B1 LiH (110) surface, 14.2 Å thin film; WC; calculated E<sub>g</sub> 2.9 eV
ScBC, slab cut parallel to the (11-20) plane, approx. thickness 7 Å, Li instead of the outermost Sc; GGA-PBEsol; calculated E<sub>g</sub> 0.0 eV
tetragonal YTaO<sub>4</sub> (space group I-4m2, tetragonal); HSE06@PBE; calculated E<sub>g</sub> 4.3 eV [measured: YTaO4 (P2/c): optical gap 5.1 eV (at an unstated temperature, from absorption and luminescence, on a powder)]
Al4As3PO16 (space group I-4); GGA-PBEsol; calculated E<sub>g</sub> 4.2 eV
monoclinic ZrTiO<sub>4</sub> (100) surface (space group C2/m, monoclinic), 5.1 Å thin film; GGA-PBE; calculated E<sub>g</sub> 2.3 eV [measured: bulk ZrTiO4 (alloy, Pbcn): band gap 3.65 eV (diffuse reflectance at room temperature)]
CuPt-ordered In<sub>2</sub>AsSb (11-20) surface (space group R3m, rhombohedral), 8.8 Å thin film; PBE+D3(BJ); calculated E<sub>g</sub> 0.8 eV [measured: InAs0.50Sb0.50 (alloy, zinc blende, F-43m): band gap 0.11 eV (film, 5 K, magneto-infrared transmission)]
A-type Sc<sub>2</sub>O<sub>3</sub> (0001) surface, 5.5 Å thin film; GGA-PBEsol; calculated E<sub>g</sub> 4.0 eV [measured: bulk Sc2O3 (bixbyite, Ia-3): band gap 6.3 eV]
B3 AlAs; GW (G0W0 from PBE); calculated E<sub>g</sub> 1.9 eV [measured: band gap 2.15 eV (zincblende, 300 K, indirect)]
α-cristobalite SiO<sub>2</sub> (001) surface (space group P4<sub>1</sub>2<sub>1</sub>2, tetragonal), 12.4 Å thin film; HSE06@PBE; calculated E<sub>g</sub> 5.6 eV [measured: bulk SiO2 (quartz, P3121): band gap 9.0 eV (approximate)]
orthorhombic Ba<sub>2</sub>SrHf<sub>3</sub>O<sub>9</sub> (space group Cmmm, orthorhombic); HSE; calculated E<sub>g</sub> 5.2 eV
chalcopyrite CuGaSe<sub>2</sub> (110) surface (space group I-42d, tetragonal), 7.9 Å thin film; HSE06+D3(BJ); calculated E<sub>g</sub> 2.2 eV [measured: bulk CuGaSe2 (chalcopyrite, I-42d): band gap 1.68 eV (300 K)]
rhombohedral NiTiCl<sub>6</sub> (space group R3, rhombohedral), 2D sheet, 2-layer stack; DFT-LDA; calculated E<sub>g</sub> 1.0 eV
rhombohedral Pt<sub>2</sub>Bi<sub>3</sub>Sb (0001) surface (space group R-3, rhombohedral), 7.9 Å thin film; r²SCAN; calculated E<sub>g</sub> 0.0 eV
Ga<sub>2</sub>PAs, slab cut parallel to the (100) plane, t<sub>film</sub> ≈ 8 Å, surface ∥ parent {11-20}_hex, N replacing the outermost As; HSE06@PBE; calculated E<sub>g</sub> 2.1 eV
tetragonal Ti<sub>4</sub>CN (100) surface (space group I-4m2, tetragonal), 4.2 Å thin film; GGA-PBE; calculated E<sub>g</sub> 0.0 eV
orthorhombic Ga<sub>2</sub>AlAsSb<sub>2</sub> (100) surface (space group Imm2, orthorhombic), 8.6 Å thin film; HSE06@PBE; calculated E<sub>g</sub> 1.1 eV